Computed values

Task: estimate the DFT (PBEsol) result for rock-salt ZrN in Fm-3m, cubic.
Answer: K_0 270 GPa
In the lab, it shows a bulk modulus of 216 GPa (single crystal, from measured single-crystal elastic constants).

Task: estimate the MACE-MPA-0 (machine-learned potential) result for trigonal AlGaCu2O4 in P-3m1, trigonal.
Answer: K_0 151 GPa